Pb3SnSe2Te2 (R3m) by r2SCAN => a 4.466 Å, lattice parameter c 43.75 Å, ρ_calc 7.603 g/cm³, mean distance to the closest neighbouring atom 3.133 Å
TaTi2SiC4 (P3m1), under biaxial strain of -1.5% in the (10-10) plane by PBEsol => cell volume per atom 12.3 Å^3/atom
Co2In2Cu (R3m) by vdW-DF2 => net magnetic moment μ 0.34 μ_B/atom
C10H8Br2F2Sb2Pt (P-1), under biaxial strain of +2% in the (100) plane by HSE06+D3 => calculated energy band gap 0.91 eV
wurtzite MgS (P63mc) by HSE06 => cell volume per atom 22.7 Å^3/atom; vs experiment: MgS (Fm-3m): volume 17.61 Å³/atom (diffraction)
NbNi4Co (F-43m) by rev-vdW-DF2 => density of states within about 0.2 eV of the Fermi energy 0.855 states/eV per atom, spin polarization P close to the Fermi level -38.48 %, max. atomic spin moment ms 1.338 μB
C5H5Cl3Ti (P21/m) by PET-OMat-S+D3(BJ) (machine-learned potential) => cell volume per atom 14.1 Å^3/atom; vs experiment: volume 14.71 Å³/atom (296 K, diffraction)
Ga5P4As (R-3m) by r2SCAN => ρ_calc 5.277 g/cm³, mean distance to the closest neighbouring atom 2.539 Å, a 3.641 Å, lattice parameter c 45.02 Å, average Ga-site bond length (6 nearest neighbors) 2.585 Å
LiZn2ScO4 (I-4) by MACE-MPA-0 (machine-learned potential) => cell volume per atom 12.4 Å^3/atom
GaAl3P4 (Pmm2), +1.5% biaxial strain in the (100) plane, other dimensions held by SevenNet-0+D3(BJ) (machine-learned potential) => strain-induced change in total energy 5.455 meV/atom, mean biaxial stress (tension positive) 2.799 GPa
YNiO2 (P4/mmm), keeping the LaNiO2 lattice by PBEsol (remark: doubtful) => max. atomic spin moment ms 0.166 μB
CsCuSe (P63/mmc) by HSE06 (remark: doubtful: it includes the strain energy of another functional's geometry) => enthalpy of formation -0.80 eV per atom
ordered Mg0.625Hg0.375 (Cmmm) by LAK => density of states within about 0.2 eV of the Fermi energy 0.299 states/eV per atom
Kr (Fm-3m) by HSE06+D3 => cell volume per atom 55.9 Å^3/atom
ordered Al0.25In0.75Se (Cm), P1 site ordering, fraction of unlike pairs = 0% by r²SCAN-L (remark: doubtful: it includes the strain energy of another functional's geometry) => relative energy vs. Cm ordering 6.866 meV/atom
eta-AuSn4 (Ccce), (001)-plane biaxial strain: +2%, cell clamped out of plane by r2SCAN => mean distance to the closest neighbouring atom 2.916 Å, shortest Sn–X distance (X in the first shell) 2.916 Å, longest Sn bond length in the first coordination shell 3.126 Å